First-principles data

[GGA-PBEsol] CaGeO3 wollastonite (space group P-1), +0.8% biaxial strain in the (001) plane: volume per atom = 14.6 Å³ per atom; vs observed: unstrained CaGeO3 (P-1): volume = 14.31 Å³/atom (diffraction)
[Stillinger-Weber (force field)] orthorhombic ordered HgSe₀.₆Te₀.₄ (space group Imm2), at 2 GPa: volume per atom = 29.1 Å³ per atom